Cu(C4H4N2)(SCN) (P21): theory against experiment

Volume. Measurements give 12.08 Å³/atom (293 K, diffraction). Calculations give 10.55 Å³/atom with CHGNet 0.3.0+D3(BJ) (machine-learned potential), 11.15 Å³/atom with r²SCAN+D3(BJ), 11.36 Å³/atom with PBE+D3(BJ), 11.1 Å³/atom with r²SCAN+rVV10, 11.53 Å³/atom with PBE+D3 and 11.4 Å³/atom with PET-MAD-S 1.6+D3(BJ) (machine-learned potential).